Computed values

- orthorhombic Ti5Te (Cmmm, No. 65): r²SCAN cell volume per atom 18 A^3/atom
- tetragonal AlBP2 (P-4m2, No. 115), ε_biax = +1% in the (001) plane, all other strains zero: PET-OMAD-S (machine-learned potential) strain-induced change in total energy 2.295 meV per atom, mean in-plane stress σ∥ (positive = tensile) 2.298 GPa
- cubic Bi2Pd (Fm-3m, No. 225): HSE06 computed Eg 0.0 eV [experiment: Bi2Pd (phase not stated): band gap = 0 eV (a metal, no gap)]
- rhombohedral Mg5S4Te (R3m, No. 160): HSE06 (remark: doubtful: it includes the strain energy of another functional's geometry) formation energy -1.4 eV atom⁻¹
- rhombohedral ZnAl2SnO6 (R3, No. 146): rigid-ion Morse (force field) (remark: without LO-TO splitting) highest phonon wavenumber at q = 0 (without LO–TO splitting) 837 cm⁻¹
- trigonal Zn2SeCl2 (P-3m1, No. 164), with the lattice vectors of Zn2SCl2: r2SCAN+D3(BJ) lowest ω_opt(Γ) (< 0 if imaginary) 82.07 cm⁻¹
- Ca6Ni3PdRh2 (Immm): r²SCAN D(E) averaged from about 0.4 eV below to about 0.4 eV above EF 0.497 states/eV per atom, maximum phonon frequency at Γ (simulation cell) 235.9 cm⁻¹, energy of mixing ΔE_mix (reference states: Ca2NiPd and Ca2NiRh, both in space group Fm-3m) 2.449 meV per atom
- tetragonal TiZr2Zn3 (P4/mmm, No. 123): HSE06 D(E) averaged from about 0.2 eV below to about 0.2 eV above EF 0.220 states/eV per atom, shear modulus (VRH average) 56.11 GPa, isotropic Young's modulus in the Voigt–Reuss–Hill (VRH) scheme 144.5 GPa, C11 151.8 GPa, C12 90.66 GPa, C13 96.45 GPa
- CsBrCl2 (P63/mmc): HISS computed Eg^dir 4.508 eV
- tetragonal Au2HgPbTe4 (I-42m, No. 121): r²SCAN (remark: without LO-TO splitting) highest phonon wavenumber at q = 0 (without LO–TO splitting) 137 cm⁻¹
- Zn3Pb3Se5Te (P3m1): PET-OMAD-S (machine-learned potential) cell volume per atom 30 A^3/atom
- ilmenite-type NaMnCl3, under biaxial strain of -1.5% in the (11-20) plane: HSE06 cell volume per atom 23 A^3/atom [experiment: unstrained NaMnCl3 (R-3): volume = 23.36 Å³/atom (diffraction)]